Computed values

formula	symmetry	functional	result	measured
BaSnS2	P21/c	B3LYP	volume 32.4 Å³/atom	volume = 28.57 Å³/atom (diffraction)
thio-LISICON Li₄GeS₄	-	MS2	volume 18.3 Å³/atom	volume = 18.59 Å³/atom (diffraction)
A15 Cr₃Ga	-	rVV10	energy of formation 0.00 eV/atom	formation enthalpy = -47.1 kJ/mol, or -0.122 eV per atom (give or take 0.019, by high-temperature direct synthesis calorimetry)
orthorhombic Cl1 O3 Pb1 V1	Pnma, No. 62	HSEsol	energy of formation -1.97 eV/atom	-
CsGdHgSe3	Cmcm	vdW-DF2	computed band gap 0.99 eV	band gap = 2.53 eV (orthorhombic, single crystal, (001) face)
orthorhombic Ba1 Gd2 O5 Zn1	Pnma, No. 62	HSEsol	computed least direct gap 4.52 eV	-
paraelectric antimony sulfide iodide	-	PBE+D3, Reuss's bound, as under hydrostatic pressure	bulk modulus 21 GPa	-
fluorite-type praseodymium dihydride	-	HSEsol	lattice constant a 5.506 Å	a = 5.518 Å (β (fluorite), 300 K)